{"formula": "tetragonal TlInTe2", "sg": "I4/mcm", "experiment": "volume 32.28 Å³/atom (diffraction)", "xc": "DFT (PBE)", "cell volume per atom [A^3/atom]": 34.7}
{"formula": "Fe2Mn3Si3", "sg": "P63/mcm", "xc": "DFT (PBE)", "cell volume per atom [A^3/atom]": 11.6}
{"formula": "trirutile lithium hexafluorogermanate", "experiment": "Li2GeF6 (P321): volume 10.48 Å³/atom (diffraction)", "xc": "DFT (PBE)", "cell volume per atom [A^3/atom]": 10.8}
{"formula": "Ca2CO2F4", "sg": "Cmc21", "xc": "DFT (PBE)", "cell volume per atom [A^3/atom]": 16.0}
{"formula": "GaIrCe", "sg": "P4/nmm", "xc": "DFT (r2SCAN)", "cell volume per atom [A^3/atom]": 21.5}
{"formula": "PdO2H", "sg": "P21", "xc": "hybrid DFT (HSE06)", "cell volume per atom [A^3/atom]": 8.8}
{"formula": "SnGa2Ni2", "sg": "P-3m1", "xc": "DFT (PBE)", "cell volume per atom [A^3/atom]": 15.9}
{"formula": "CuIrOs8", "sg": "R3m", "xc": "DFT (PBE)", "cell volume per atom [A^3/atom]": 14.2}
{"formula": "FeCu4S5", "sg": "P2", "xc": "DFT (PBE)", "cell volume per atom [A^3/atom]": 17.7}
{"formula": "Li2SiTeO6", "sg": "R3", "xc": "r²SCAN+rVV10", "cell volume per atom [A^3/atom]": 8.7}
{"formula": "Ga3NiLa", "sg": "I4mm", "xc": "DFT (r2SCAN)", "cell volume per atom [A^3/atom]": 18.7}
{"formula": "NbLu2NaO6", "sg": "P21", "xc": "hybrid DFT (HSE06)", "cell volume per atom [A^3/atom]": 12.4}
{"formula": "U2Pa2Sb3", "sg": "P-4m2", "xc": "DFT (PBE)", "cell volume per atom [A^3/atom]": 28.7}
{"formula": "MnSr2SbO6", "sg": "I4/m", "xc": "DFT (PBE)", "cell volume per atom [A^3/atom]": 12.9}
{"formula": "Cs2PbMnCl6", "sg": "Fm-3m", "xc": "DFT (r2SCAN)", "cell volume per atom [A^3/atom]": 31.0}
{"formula": "SnIrLi2", "sg": "F-43m", "xc": "DFT (r2SCAN)", "cell volume per atom [A^3/atom]": 15.2}
{"formula": "BiLi5O4", "sg": "P21/m", "xc": "DFT (r2SCAN)", "cell volume per atom [A^3/atom]": 10.6}
{"formula": "Bi2Ba3O7", "sg": "I4/mmm", "xc": "DFT (r2SCAN)", "cell volume per atom [A^3/atom]": 17.7}
{"formula": "Si4BC4S", "sg": "P3m1", "xc": "r²SCAN+rVV10", "cell volume per atom [A^3/atom]": 11.0}
{"formula": "Rb2LiWBr6", "sg": "R3m", "xc": "DFT (r2SCAN)", "cell volume per atom [A^3/atom]": 31.2}
{"formula": "OsRe2Ti", "sg": "F-43m", "case": "ISPIN = 1", "xc": "DFT (r2SCAN)", "cell volume per atom [A^3/atom]": 14.7}
{"formula": "permanganate of potash", "sg": "Pnma", "experiment": "volume 16.20 Å³/atom (diffraction)", "xc": "r²SCAN+U", "cell volume per atom [A^3/atom]": 15.7}
{"formula": "lutetium hydride oxide", "sg": "P4/nmm", "xc": "DFT (r2SCAN)", "cell volume per atom [A^3/atom]": 9.9}
{"formula": "Al2IrLaSi", "sg": "I4mm", "xc": "DFT (PBE)", "cell volume per atom [A^3/atom]": 19.5}